Calculated properties

In experiments on unstrained TiN (Fm-3m), the volume is 9.49 Å³/atom (diffraction). We ran optB86b-vdW on rock-salt TiN (-3% biaxial strain in the (001) plane) and found that its volume is 9.0 Å³ per atom.
When a 2D sheet of SnSSe is calculated with PBE (remark: doubtful), the ionization energy is 6.07 eV.
When Fe2CoPd2 [I4mm, No. 107] is calculated with PET-OMat-S (machine-learned potential), the formation energy is -0.01 eV per atom.
We ran PBE on Sc3InO6 [R3, No. 146] (-1.2% uniaxial strain along [0001]) and found that its mean transverse strain is 0.300 %.
We ran PBE on a 2D sheet of HfSnS4 and found that its mean distance to the nearest neighbour is 2.562 Å, its height between the outermost atoms is 2.927 Å, its lattice constant a is 3.659 Å, its lattice constant b is 6.432 Å and its mean distance from the Hf site to its 6 nearest neighbours is 2.568 Å.
When IrNi3Cu2Al4 [P3m1] is calculated with AM05, the formation energy is -0.36 eV per atom.
In the lab, Ge (Fd-3m) shows a Poisson's ratio of 0.26 (296 K), a microindentation hardness of 800 kgf/mm² (single crystal), a longitudinal speed of sound of 5.41 km/s, a transverse speed of sound of 3.1 km/s (293 K) and a Debye temperature of 373 K (compiled low-temperature limit). When diamond-cubic Ge [Fd-3m] is calculated with PBE, the Poisson's ratio (Hill average) is 0.205, the Vickers hardness (empirical estimate) is 6.648 GPa, the longitudinal speed of sound in a polycrystal is 4.858 km/s, the transverse speed of sound in a polycrystal is 2.959 km/s and the elastic Debye temperature is 337.4 K.
When SrCaTi2O6 [Cmcm, No. 63] (-2.25% biaxial strain in the (010) plane, other dimensions held) is calculated with rigid-ion Morse (force field), the energy relative to the unstrained cell is 15.09 meV/atom and the mean in-plane stress, positive in tension is -9.716 GPa.